Simulation summary

compound	space group	system	functional	remark	result	lab value
CsInW₂O₈	#164	-3% biaxial strain in the (10-10) plane	r2SCAN meta-GGA	-	lattice constant c 7.878 Å; ρ_calc 5.256 g/cc; mean distance to the closest neighbouring atom 1.908 Å; shortest center-to-vertex distance in the In coordination polyhedron 2.117 Å; d_max from In to its first coordination shell 2.133 Å; out-of-plane strain normal to (10-10) 1.949 %	-
NaScPb₂O₆	#146	+1% biaxial strain in the (10-10) plane	r2SCAN meta-GGA	-	lattice constant c 14.89 Å; ρ_calc 7.149 g/cc; mean distance to the closest neighbouring atom 2.135 Å; shortest center-to-vertex distance in the Pb coordination polyhedron 2.125 Å; d_max from Pb to its first coordination shell 2.298 Å; out-of-plane strain normal to (10-10) -0.844 %	-
beta-magnesium silver antimonide	-	+2.25% biaxial strain in the (100) plane	r2SCAN meta-GGA	-	lattice constant c 7.042 Å; ρ_calc 6.169 g/cc; mean distance to the closest neighbouring atom 2.924 Å; shortest center-to-vertex distance in the Ag coordination polyhedron 2.928 Å; out-of-plane strain normal to (100) -1.775 %	-
ordered Sc₀.₅Al₀.₅N	#166	-2.4% uniaxial strain along [11-20]	r2SCAN meta-GGA	-	lattice constant c 14.82 Å; ρ_calc 4.270 g/cc; mean distance to the closest neighbouring atom 2.085 Å; shortest center-to-vertex distance in the Al coordination polyhedron 2.051 Å; d_max from Al to its first coordination shell 2.124 Å; mean strain normal to the load axis 0.545 %	-
ScZrRuCo	#99	+1.2% biaxial strain in the (100) plane	r2SCAN meta-GGA	-	lattice constant c 6.384 Å; ρ_calc 7.463 g/cc; mean distance to the closest neighbouring atom 2.760 Å; shortest center-to-vertex distance in the Co coordination polyhedron 2.737 Å; d_max from Co to its first coordination shell 3.266 Å; out-of-plane strain normal to (100) -0.669 %	-
chalcopyrite-type zinc silicon phosphide	-	+1.6% uniaxial strain along [100]	r2SCAN meta-GGA	-	lattice constant c 10.40 Å; ρ_calc 3.398 g/cc; mean distance to the closest neighbouring atom 2.284 Å; shortest center-to-vertex distance in the Zn coordination polyhedron 2.368 Å; d_max from Zn to its first coordination shell 2.370 Å; mean strain normal to the load axis -0.468 %	unstrained ZnSiP2 (I-42d): a = 5.4, c = 10.44 Å, density = 3.39 g/cm³ (X-ray)
La4SnSe3	I4/mmm	-0.8% uniaxial strain along [100]	r2SCAN meta-GGA	-	lattice constant c 12.50 Å; ρ_calc 6.248 g/cc; mean distance to the closest neighbouring atom 3.092 Å; shortest center-to-vertex distance in the Se coordination polyhedron 3.081 Å; d_max from Se to its first coordination shell 3.126 Å; mean strain normal to the load axis 0.085 %	-
B₄N₂PAs	#160	+0.8% uniaxial strain along [11-20]	r2SCAN meta-GGA	-	lattice constant c 28.99 Å; ρ_calc 3.963 g/cc; mean distance to the closest neighbouring atom 1.707 Å; shortest center-to-vertex distance in the As coordination polyhedron 1.905 Å; d_max from As to its first coordination shell 2.054 Å; mean strain normal to the load axis -0.183 %	-
SbF₃ (antimony trifluoride)	#40	-	HSE06+D3	doubtful: two programs disagree under rVV10	lattice constant c 5.015 Å	a = 7.26, b = 7.46, c = 4.95 Å (diffraction, on the paper's own axes)
ordered Sn₀.₇₅Ge₀.₂₅S₀.₅Se₁.₅	#156	+1.2% uniaxial strain along [1-100]	r²SCAN+D3(BJ)	-	lattice constant c 24.44 Å; ρ_calc 5.407 g/cc; mean distance to the closest neighbouring atom 2.630 Å; shortest center-to-vertex distance in the Sn coordination polyhedron 2.593 Å; d_max from Sn to its first coordination shell 2.700 Å; mean strain normal to the load axis -0.334 %	-
dolomite-type BaB₂TiO₆	-	-	r2SCAN meta-GGA	doubtful	lattice constant c 16.42 Å	a = 5.026, c = 16.397 Å (single crystal, single-crystal X-ray diffraction)
RbMoSeO₆	#149	+3% uniaxial strain along [11-20]	r2SCAN meta-GGA	-	lattice constant c 6.213 Å; ρ_calc 4.125 g/cc; mean distance to the closest neighbouring atom 1.986 Å; shortest center-to-vertex distance in the Se coordination polyhedron 1.838 Å; mean strain normal to the load axis -1.067 %	-
MgGeP₂ (magnesium germanium phosphide)	#122	+2% biaxial strain in the (100) plane	HSE06 hybrid DFT	-	lattice constant c 10.83 Å; ρ_calc 2.936 g/cc; mean distance to the closest neighbouring atom 2.396 Å; shortest center-to-vertex distance in the P coordination polyhedron 2.341 Å; d_max from P to its first coordination shell 2.559 Å; out-of-plane strain normal to (100) -1.986 %	unstrained MgGeP2 (sphalerite, F-43m): density = 2.92 g/cm³ (298 K, X-ray)
BaCaO4	C2/m	-	r2SCAN meta-GGA	doubtful: two programs disagree under PBEsol	lattice constant c 5.639 Å	-
corundum V2O3	R-3c	-1% biaxial strain in the (10-10) plane	GGA-PBEsol	-	lattice constant c 14.09 Å; ρ_calc 5.367 g/cc; mean distance to the closest neighbouring atom 1.936 Å; shortest center-to-vertex distance in the O coordination polyhedron 1.936 Å; d_max from O to its first coordination shell 2.009 Å; out-of-plane strain normal to (10-10) 1.077 %	unstrained V2O3 (R-3c): density = 4.87 g/cm³ (293 K); unstrained V2O3 (α-Al2O3 type, R-3c): a = 4.933, c = 13.94 Å
Ba₂LiAuAs₂	#187	-2% biaxial strain in the (10-10) plane	r2SCAN meta-GGA	-	lattice constant c 8.828 Å; ρ_calc 6.536 g/cc; mean distance to the closest neighbouring atom 2.886 Å; shortest center-to-vertex distance in the As coordination polyhedron 2.613 Å; d_max from As to its first coordination shell 2.691 Å; out-of-plane strain normal to (10-10) 1.156 %	-